Ge6Mn4Rh7 (space group Im-3m, no. 229) by DFT-r2SCAN -> V/N 15.0 Å³/atom
Ca3PtN (space group Pm-3m) by r2SCAN+rVV10 -> V/N 20.9 Å³/atom
Ba2Cs2Te3 (space group I2_13, no. 199) by DFT-r2SCAN -> V/N 44.7 Å³/atom
O11Sr12 (space group P4/mmm, no. 123) by r2SCAN+rVV10 -> V/N 18.0 Å³/atom
SrCl2 (space group P-421m) by r2SCAN+rVV10 -> V/N 27.8 Å³/atom [expt.: SrCl2 (Fm-3m): volume 28.30 Å³/atom (diffraction)]
LaPt (space group Pm-3m, no. 221) by r2SCAN+rVV10 -> V/N 24.0 Å³/atom
Co2Gd3P5 (space group I4/mmm, no. 139) by DFT-r2SCAN -> V/N 18.4 Å³/atom
AsILa4O4 (space group Cmmm, no. 65) by r2SCAN+rVV10 -> V/N 21.5 Å³/atom
Al13Hf2Mg2Sc3 (space group P4/mmm, no. 123) by DFT-r2SCAN -> V/N 17.5 Å³/atom
CuH (space group P6_3mc, no. 186) by DFT-r2SCAN -> V/N 7.9 Å³/atom [expt.: volume 8.36 Å³/atom (diffraction)]
F4LaNbO2 (space group P6_3/m, no. 176) by r2SCAN+rVV10 -> V/N 14.3 Å³/atom
BiHf4Hg2N3 (space group P-6m2, no. 187) by DFT-r2SCAN -> V/N 16.6 Å³/atom